DFT results

## orthorhombic BC₂N (P222₁), at 2 GPa
PET-MAD-S 1.6+D3(BJ) (machine-learned potential) results
cell volume per atom: 6 A^3/atom

## rhombohedral GaFeLa₂O₆ (R3̄)
DFT (PBE) results
cell volume per atom: 12 A^3/atom

## orthorhombic SnHf₃O₈ (Amm2)
SevenNet-l3i5 (machine-learned potential) results
cell volume per atom: 12 A^3/atom

## delafossite-type copper tantalum nitride, -0.8% biaxial strain in the (10-10) plane
PET-OMAD-S (machine-learned potential) results
cell volume per atom: 12 A^3/atom
measured: unstrained CuTaN2 (R-3m): volume 12.38 Å³/atom (293 K, diffraction)

## cubic cesium cadmium chloride (Pm3̄m)
r2SCAN+rVV10 results
cell volume per atom: 28 A^3/atom
measured: volume 28.12 Å³/atom (diffraction)

## orthorhombic ordered Pt₂Ge₀.₅Si₀.₅ (Pmc2₁)
SevenNet-l3i5 (machine-learned potential) results
cell volume per atom: 16 A^3/atom

## orthorhombic Pb₂MgCa₂Sr (Pmn2₁)
DFT (PBE) results
cell volume per atom: 35 A^3/atom

## tetragonal ZrTiBa₂O₆ (P4/mmm)
r2SCAN meta-GGA results
cell volume per atom: 14 A^3/atom

## hexagonal HgPb₅S₆ (P6̄m2)
DFT (PBEsol) results
cell volume per atom: 30 A^3/atom

## orthorhombic Ag₂Mo₅ (Fmmm), -0.75% biaxial strain in the (001) plane
r2SCAN meta-GGA results
cell volume per atom: 16 A^3/atom

## cubic HfO2 (Fm-3m)
DFT (PBEsol) results
cell volume per atom: 11 A^3/atom
measured: volume 11.15 Å³/atom (diffraction)

## hexagonal nickel germanide (P6/mmm)
DFT (PBE) results
cell volume per atom: 14 A^3/atom
measured: NiGe (Pnma): volume 13.40 Å³/atom (diffraction)